DFT results

Q: What does MACE-MPA-0 (machine-learned potential) give for SrV2MoO8 [C2/m] (-0.75% biaxial strain in the (010) plane)?
A: The atomic volume is 15.7 Å³/atom.

Q: What does DFT-PBEsol give for Rh2Cr [I4/mmm, tetragonal]?
A: The single-crystal elastic constant C13 is 199.9 GPa, the single-crystal elastic constant C33 is 452.5 GPa, the single-crystal elastic constant C44 is 179.0 GPa, the VRH Poisson's ratio is 0.274, the longitudinal wave velocity of the polycrystalline aggregate is 6.615 km/s and the isotropic aggregate VS is 3.692 km/s.

In the lab, MgGeO3 (phase not stated) shows a formation enthalpy of -1208.3 kJ/mol (298 K).
Task: estimate the DFT-PBEsol result for post-perovskite MgGeO3 [Cmcm].
Answer: formation energy per atom -2.11 eV per atom

Q: What does DFT-r2SCAN give for CuSbAs2 [I-42d, tetragonal] (+1.5% (001) biaxial strain)?
A: The atomic volume is 24.5 Å³/atom.

Q: What does DFT-PBEsol give for SnZnRb2Te4 [I-42m, tetragonal] (-1.5% [001] uniaxial strain)?
A: The atomic volume is 33.5 Å³/atom.

Task: estimate the PET-MAD-S 1.6 (machine-learned potential) result for RhSr2RaO5 [Immm, orthorhombic].
Answer: frequency of the lowest Γ-point optical mode (negative values denote imaginary frequencies) -161.7 cm⁻¹

Task: estimate the SevenNet-l3i5 (machine-learned potential) result for FeV2C2 [Cmc21, orthorhombic].
Answer: formation energy per atom -0.34 eV per atom

Q: What does GFN1-xTB (tight binding) give for GeSi4C2 [R3m, rhombohedral] (+1% (0001) biaxial strain)?
A: The density of states within about 0.4 eV of the Fermi energy is 0.160 states/eV per atom.

Task: estimate the v2-sregTM result for Np (neptunium) [P4/nmm, tetragonal] (remark: doubtful).
Answer: average band velocity magnitude at EF 2.186 10⁵ m/s

Task: estimate the DFT-HSE06 result for C6H18Cl2N2Pd [C2/m, monoclinic].
Answer: computed energy band gap 3.96 eV

Task: estimate the DFT-r2SCAN result for In2Au5Cu [Pmm2, orthorhombic] (+1% (010) biaxial strain).
Answer: energy difference ΔE with respect to the unstrained lattice 1.172 meV atom⁻¹ and mean in-plane stress (negative in compression) 0.996 GPa

Task: estimate the HSE06+D3(BJ) result for chlorothiazide (C7H6ClN3O4S2) [P1, triclinic].
Answer: computed energy band gap 4.51 eV

Task: estimate the DFT (LDA) result for CuAgPtCo [Pmm2, orthorhombic].
Answer: density of states within about 0.2 eV of the Fermi energy 1.157 states/eV per atom, average band velocity magnitude at EF 2.639 10⁵ m/s, spin polarisation near the Fermi level -62.02 % and maximum local spin moment 1.600 μ_B

Experimentally, SnS2 (CdI2 type (C6), P-3m1) has a smallest direct gap of 2.88 eV (direct transition, optical absorption).
Q: What does HSE06+D3 give for 4H-tin disulfide?
A: The computed smallest direct gap is 2.538 eV and the median photon energy of the optical transitions is 6.754 eV.

Q: What does MACE-MPA-0 (machine-learned potential) give for Ge2STe [R3m, rhombohedral] (+1.5% (0001) biaxial strain)?
A: The atomic volume is 24.6 Å³/atom.

Experimentally, C12H4I4O2S4 (P-1) at ambient pressure has a volume of 17.76 Å³/atom (300 K, diffraction).
Task: estimate the PET-MAD-S 1.6+D3(BJ) (machine-learned potential) result for C12H4I4O2S4 [P-1, triclinic] (at 3 GPa).
Answer: atomic volume 14.8 Å³/atom

Q: What does WC give for Pd3Rh2 [R-3m, rhombohedral] (+1.6% [1-100] uniaxial strain)?
A: The density of states within about 0.2 eV of the Fermi energy is 1.691 states/eV per atom.

Task: estimate the DFT-r2SCAN result for Au2AgPd4 [C2/c, monoclinic].
Answer: computed energy band gap 0.00 eV

Task: estimate the DFT-r2SCAN result for Pt2LaP [Cmmm, orthorhombic].
Answer: density of states within about 0.2 eV of the Fermi energy 0.518 states/eV per atom

Task: estimate the DFT-PBEsol result for Ti2MgSrN4 [P4mm, tetragonal].
Answer: formation energy per atom -1.31 eV per atom

Q: What does r2SCAN+D3(BJ) give for C16H20S2 [P-1, triclinic] (at 1 GPa) (remark: without LO-TO splitting)?
A: The top zone-centre optical mode is 3212 cm⁻¹.

Q: What does DFT-HSE06 give for PbO2 (lead dioxide) [I41/amd, tetragonal] (+3% (100) biaxial strain, out-of-plane dimension fixed)?
A: The energy difference ΔE with respect to the unstrained lattice is 23.03 meV atom⁻¹ and the mean in-plane stress (negative in compression) is 7.223 GPa.

Q: What does PBEsol+DMFT give for InCuAu2Co [P3m1, trigonal]?
A: The largest lasting magnetic moment of any d shell in the paramagnetic regime is 0.901 μ_B, the largest instantaneous d-shell magnetic moment is 1.577 μ_B and the ratio of the quasiparticle effective mass to the band mass is 2.233.

Task: estimate the MACE-MPA-0 (machine-learned potential) result for SrPbTeO6 [P312] (on the lattice of SrSnTeO6).
Answer: compression modulus 99 GPa